Computed values

Formula	Space group	Case	Theory	Remark	Result	experimental value
Ga3Al2P4As	R3m	+1.5% (0001) biaxial strain, out-of-plane dimension fixed	PBEsol	-	hole mass (harmonic mean over directions) 0.223 m_e; energy relative to the unstrained cell 5.578 meV/atom; mean in-plane stress, positive in tension 2.905 GPa	-
CrAsSe	Pca21	udud magnetic order	r²SCAN	-	calculated band gap 1.15 eV	-
ScMnTiSi2	C2/m	-	r²SCAN	-	energy of formation -0.57 eV/atom	-
Pb3O4	P21/c	-	rVV10	-	shear modulus (Hill average) 16.75 GPa; Young's modulus (Hill average) 41.96 GPa; Poisson's ratio (Hill average) 0.252	-
BaMgAsH	P4/nmm	-	PBEsol+D3	-	lowest optical phonon at the zone centre (negative if imaginary) 81.50 cm⁻¹	-
In3GaP4	Amm2	-	PBEsol	-	mean electron mass 0.06 m_e	-
Cd7ZnSeTe7	R3m	(0001) biaxial strain, ε = +2%	Stillinger-Weber (force field)	-	energy relative to the unstrained cell 6.903 meV/atom; mean in-plane stress, positive in tension 1.675 GPa	-
fcc Rh	-	-	LDA	-	density of states within about 0.2 eV of the Fermi level 1.259 states/eV per atom; mean Fermi velocity 6.331 10⁵ m/s; shear modulus (Hill average) 186.1 GPa; Young's modulus (Hill average) 470.4 GPa; elastic constant C11 515.0 GPa; elastic constant C12 240.3 GPa	shear modulus 147 GPa (fcc, 298 K, annealed), Young's modulus 379 GPa (fcc, 293 K), C11 413 GPa (fcc, 300 K), C12 194 GPa (single crystal)
Ca2SnGeO6	I4/m	-	HSE06	-	energy of formation -2.31 eV/atom	-
WSi4C5	R3m	-	PBEsol	-	density of states within about 0.2 eV of the Fermi level 0.197 states/eV per atom	-
PbCdSe2	P4/mmm	-	TASK	-	density of states within about 0.2 eV of the Fermi level 0.308 states/eV per atom	-
MoCo3	P-6m2	-	OFR2	-	volume 11.8 Å³/atom	MoCo3 (P63/mmc): volume 11.69 Å³/atom (diffraction)
ZrHf3Si3Ge	Pm	-	vdW-DF-cx	-	energy of formation -0.85 eV/atom	-
Rh3Ni3Ag2Al8	P4/mmm	-	r²SCAN	-	bulk modulus 166 GPa	-
Sn4S5Se2Te	P3m1	-2.25% uniaxial strain along [11-20]	r2SCAN+D3(BJ)	-	lattice constant a 3.749 Å; lattice constant c 24.65 Å; density 5.173 g/cm³; mean distance to the nearest neighbour 2.618 Å; shortest distance from Sn to its first shell of neighbours 2.574 Å; longest distance from Sn to its first shell of neighbours 2.890 Å	-
SrCu2GeSb2	P-3m1	at the lattice parameters of SrCu2SnSb2	PBEsol	-	elastic constant C33 33.74 GPa; elastic constant C44 17.53 GPa; Poisson's ratio (Hill average) 0.329; longitudinal speed of sound in a polycrystal 3.203 km/s; transverse speed of sound in a polycrystal 1.616 km/s; elastic Debye temperature 187.3 K	-
MgCdTe2	P-3m1	-	r2SCAN-L	-	density of states within about 0.4 eV of the Fermi level 0.149 states/eV per atom	-
WCrSe6	P4/nmm	-	vdW-DF-C09	doubtful: it includes the strain energy of another functional's geometry	energy of formation 0.35 eV/atom	-
ZnRh7	Fm-3m	-	HSE06	-	shear modulus (Hill average) 140.4 GPa; Young's modulus (Hill average) 358.2 GPa; elastic constant C11 404.6 GPa; elastic constant C12 197.1 GPa; elastic constant C44 171.9 GPa; Poisson's ratio (Hill average) 0.276	-
Rh4Fe	R-3m	-	PBEsol+SOC	-	net moment 0.52 μB/atom	-
SiGa	I-4m2	-	r²SCAN	-	energy of formation 0.36 eV/atom	-
Fe6ZnGe	P4/mmm	-	r2SCAN+rVV10	-	net moment 1.84 μB/atom	-
BaPbZr2O6	Amm2	-	r²SCAN	doubtful	mean electron mass 0.71 m_e	-
SrLi2Au2Al2	R-3m	at the lattice parameters of SrMg2Au2Al2	r²SCAN	-	mean distance to the nearest neighbour 2.784 Å; mean distance from the Li site to its 10 nearest neighbours 2.981 Å	-
MoRuIrO6	P-3m1	external pressure of 4 GPa	PBEsol+DMFT	-	calculated band gap 0.00 eV	-
LaRhP	P63/mmc	-	vdW-DF3-opt2	-	bulk modulus 121 GPa	-
NpCo2	Fd-3m	+2.25% (001) biaxial strain, out-of-plane dimension fixed	LDA	-	density of states within about 0.2 eV of the Fermi level 2.017 states/eV per atom; spin polarisation near the Fermi level 54.89 %; largest spin moment on one atom 2.154 μB	unstrained NpCo2 (cubic Laves phase (MgCu2 type), Fd-3m): ordered moment 0.5 μB (for Np, neutron diffraction or Mössbauer)
NaIn2TiCl6	R-3	-	BLYP	-	net moment 0.10 μB/atom	-
Co6Al5Ga3	Pm	Pm order with 50% unlike pairs	r2SCAN+rVV10	doubtful: it includes the strain energy of another functional's geometry	energy relative to the Pm order with 75% unlike pairs 0.966 meV/atom	-
C6H4N2Se	P21/c	external pressure of 6 GPa	HSE06+D3(BJ)	-	calculated band gap 3.78 eV	-
VSi	P213	-	HSE06	-	density of states within about 0.2 eV of the Fermi level 0.313 states/eV per atom; shear modulus (Hill average) 65.89 GPa; Young's modulus (Hill average) 178.2 GPa; elastic constant C11 280.1 GPa; elastic constant C12 162.3 GPa; elastic constant C44 71.05 GPa	-
Y3PdAg2	P4/mmm	-	r2SCAN+rVV10	doubtful: it includes the strain energy of another functional's geometry	energy of formation -0.52 eV/atom	-